Computed values

## monoclinic Al(SeH)Se (Pm, monoclinic)
r2SCAN+rVV10 results
volume: 21.9 A^3/atom

## trigonal Li₃LaBi₂ (P3̄m1, trigonal)
DFT (r2SCAN) results
volume: 24.6 A^3/atom
measured: volume = 24.06 Å³/atom (200 K, diffraction)

## CdReO4Br (C2/m)
DFT (r2SCAN) results
volume: 21.5 A^3/atom

## monoclinic Rb₃La₂PrTe₆ (C2/m, monoclinic)
r2SCAN+rVV10 results
volume: 40.1 A^3/atom

## tetragonal CaScAuZn (P4mm, tetragonal)
DFT (r2SCAN) results
volume: 21.3 A^3/atom

## monoclinic Y₂Ni₃Al₉ (C2/c, monoclinic)
DFT (r2SCAN) results
volume: 15.7 A^3/atom

## C15H12FN3O (P21)
r2SCAN+rVV10 results
volume: 9.4 A^3/atom

## tetragonal Cs₂CeZnO₄ (I4̄, tetragonal)
DFT (r2SCAN) results
volume: 21.1 A^3/atom

## monoclinic SrAg₂SiF₈ (P2/m, monoclinic)
DFT (r2SCAN) results
volume: 14.2 A^3/atom

## tetragonal SmTb(PO₄)₂ (I4̄m2, tetragonal)
DFT (r2SCAN) results
volume: 12.4 A^3/atom

## AgCN (R3m)
r2SCAN+rVV10 results
volume: 16.7 A^3/atom

## tetragonal Ti₂CO (I4₁/amd, tetragonal)
DFT (r2SCAN) results
volume: 10.0 A^3/atom

## tetragonal Zr₂CoIr₂CuAl₂ (P4̄m2, tetragonal)
DFT (r2SCAN) results
volume: 15.3 A^3/atom

## Cs3CuCl5 (Ibam)
r2SCAN+rVV10 results
volume: 33.3 A^3/atom

## cubic MgNiPdAl (F4̄3m, cubic)
DFT (r2SCAN) results
volume: 13.8 A^3/atom

## IrBrF2 (C2/m)
r2SCAN+rVV10 results
volume: 17.3 A^3/atom

## orthorhombic Rb₂KH₃ (Immm, orthorhombic)
r2SCAN+rVV10 results
volume: 24.9 A^3/atom

## monoclinic LiAgP₂S₆ (C2/c, monoclinic)
DFT (r2SCAN) results
volume: 21.1 A^3/atom

## monoclinic Mg₂Ag₃Ga₂ (C2/m, monoclinic)
DFT (r2SCAN) results
volume: 18.6 A^3/atom

## tetragonal Mo₈Fe (I4/mmm, tetragonal)
DFT (r2SCAN) results
volume: 15.3 A^3/atom

## orthorhombic Ta₅VRu₆ (Immm, orthorhombic)
DFT (r2SCAN) results
volume: 15.5 A^3/atom

## triclinic MgGaAlTeSe₃ (P1, triclinic)
r2SCAN+rVV10 results
volume: 26.8 A^3/atom

## trigonal PbRhTeO₆ (P3̄1c, trigonal)
DFT (r2SCAN) results
volume: 14.1 A^3/atom

## tetragonal CoRuRh₂ (P4/mmm, tetragonal)
DFT (r2SCAN) results
volume: 13.1 A^3/atom

## rhombohedral Sc₂N (R3̄m, rhombohedral)
DFT (r2SCAN) results
volume: 16.0 A^3/atom

## TaNiRuIr (Pmmm)
DFT (r2SCAN) results
volume: 13.8 A^3/atom

## orthorhombic La₁₂InGa₅ (Immm, orthorhombic)
DFT (r2SCAN) results
volume: 32.4 A^3/atom

## tetragonal La₄Mn₃RuSi₄ (P4̄m2, tetragonal)
DFT (r2SCAN) results
volume: 21.8 A^3/atom

## tetragonal Fe₃Ni (I4/mmm, tetragonal)
DFT (r2SCAN) results
volume: 11.7 A^3/atom

## monoclinic Sr₄GaNbO₈ (P2₁/c, monoclinic)
DFT (r2SCAN) results
volume: 14.8 A^3/atom

## trigonal Sr₃Al₂NpO₉ (P3̄m1, trigonal)
DFT (r2SCAN) results
volume: 12.2 A^3/atom

## orthorhombic CsBaVO₄ (Pnma, orthorhombic)
DFT (r2SCAN) results
volume: 18.4 A^3/atom